First-principles data

TM run on Zn2SnSiN4 [I-4, #82], (001) in-plane biaxial strain of -1% finished: calculated E_g = 1.50 eV
HSE06 run on Cs2ZrCl6 [P-3m1, #164] finished: calculated E_g = 5.05 eV; vs experimental value: Cs2ZrCl6 (Fm-3m): optical gap 4.77 eV (nanostructure, UV-visible absorption onset)
r²SCAN+rVV10 run on CaAg2GeS4 [I222, #23] finished: calculated E_g = 0.62 eV
r2SCAN run on AlGa3SiO8 [Cm, #8] finished: calculated E_g = 3.78 eV
HSE06+D3(BJ) run on TiMo3S4Te4 [P3m1, #156], uniaxially strained by +0.5% along [11-20] finished: calculated E_g = 0.00 eV
LDA run on In7N3Sb4 [R3, #146], 6 GPa finished: calculated E_g = 0.00 eV
PBEsol run on Ca2La2Ir [P4/mmm] finished: calculated E_g = 0.00 eV
TASK run on B5P3Sb2 [R3m, #160], (0001)-plane biaxial strain: +3%, cell clamped out of plane finished: calculated E_g = 0.56 eV
evGW@r²SCAN run on ordered In0.5Ga0.5N [P3m1, #156], uniaxially strained by -2% along [0001] finished: calculated E_g = 1.55 eV; vs experimental value: In0.5Ga0.5N (alloy, wurtzite, P63mc): band gap 1.75 eV (film, 295 K, optical absorption)
GW (G0W0 from r²SCAN) run on vacancy-ordered double perovskite Cs2ZrBr6 [Fm-3m] finished: calculated E_g = 5.19 eV; vs experimental value: Cs2ZrBr6 (Fm-3m): optical gap 3.76 eV (nanostructure, UV-visible absorption onset)
GW (G0W0 from r²SCAN) run on ullmannite-type IrSbSe finished: calculated E_g = 1.55 eV
DD-RSH-CAM run on CsBeCl3 [Cmc21] finished: calculated E_g = 9.20 eV